Computed values

OFR2 gives trigonal Ga$_3$PSb$_2$ (P3m1, #156) an electronic density of states near the Fermi level (within about 0.2 eV) of 0.039 states/eV per atom.
HISS predicts that AuPt2Zn (I-4m2) has an electronic density of states near the Fermi level (within about 0.2 eV) of 0.341 states/eV per atom and an average electron speed at the Fermi level of 7.451 10⁵ m/s.
HSE06 predicts that Hf5Co (P4/mmm) has an electronic density of states near the Fermi level (within about 0.2 eV) of 0.807 states/eV per atom, an arithmetic mean of the Voigt and Reuss shear moduli of 50.17 GPa, a Young's modulus (Voigt–Reuss–Hill average) of 132.1 GPa, an elastic stiffness constant C$_{11}$ of 180.8 GPa, an elastic stiffness constant C$_{12}$ of 94.28 GPa and an elastic stiffness constant C$_{13}$ of 94.85 GPa.
PBEsol gives BaSrIn (F-43m) an electronic density of states near the Fermi level (within about 0.2 eV) of 1.255 states/eV per atom, an average electron speed at the Fermi level of 2.330 10⁵ m/s, an arithmetic mean of the Voigt and Reuss shear moduli of 9.46 GPa, a Young's modulus (Voigt–Reuss–Hill average) of 24.42 GPa, an elastic stiffness constant C$_{11}$ of 37.60 GPa and an elastic stiffness constant C$_{12}$ of 10.39 GPa.
r2SCAN+SOC predicts that MgLaPt (P4/nmm) has an electronic density of states near the Fermi level (within about 0.2 eV) of 0.635 states/eV per atom.
HSE06 gives MnGa4 (Pnnm) (remark: not the ground state) an electronic density of states near the Fermi level (within about 0.2 eV) of 0.272 states/eV per atom, a spin polarisation of the electronic states near the Fermi level of -12.82 % and a maximum spin magnetic moment on a single atom of 4.397 Bohr magnetons. In experiments on MnGa4 (cubic PtHg4 type, Im-3m), the ordered moment is 0.8 μB (for Mn, 1.5 K, neutron powder diffraction).
optB88-vdW predicts that hexagonal W$_2$AlC (P6$_3$/mmc, #194) (-0.75% biaxial strain in the (10-10) plane) has an electronic density of states near the Fermi level (within about 0.2 eV) of 0.641 states/eV per atom, an elastic strain energy of 1.541 meV atom⁻¹ and an avg. in-plane stress (+ = tension) of -2.871 GPa.
rVV10 gives orthorhombic HgSnSe (Cmme, #67) (-1% biaxial strain in the (001) plane) an electronic density of states near the Fermi level (within about 0.2 eV) of 0.120 states/eV per atom, an elastic strain energy of 1.790 meV atom⁻¹ and an avg. in-plane stress (+ = tension) of -1.067 GPa.
r²SCAN gives orthorhombic RuNbCN (Amm2, #38) (on the lattice of RuMoCN) (remark: doubtful: the average over energy may be far from the value at the Fermi level itself, and can even change the other way) an electronic density of states near the Fermi level (within about 0.2 eV) of 0.463 states/eV per atom.
SCAN gives tetragonal CdSnSe$_2$ (P4/mmm, #123) an electronic density of states near the Fermi level (within about 0.2 eV) of 0.161 states/eV per atom and an average electron speed at the Fermi level of 7.842 10⁵ m/s.
r²SCAN predicts that TaFeRh2 (P4/mmm) (on the lattice of TaRuRh2) has an electronic density of states near the Fermi level (within about 0.2 eV) of 0.551 states/eV per atom, an average electron speed at the Fermi level of 4.398 10⁵ m/s, a spin polarisation of the electronic states near the Fermi level of -52.50 % and a maximum spin magnetic moment on a single atom of 2.779 Bohr magnetons.
r²SCAN gives monoclinic WP$_2$ (C2/m, #12) (+1.5% biaxial strain in the (100) plane) an electronic density of states near the Fermi level (within about 0.2 eV) of 0.277 states/eV per atom, an elastic strain energy of 7.991 meV atom⁻¹ and an avg. in-plane stress (+ = tension) of 5.691 GPa.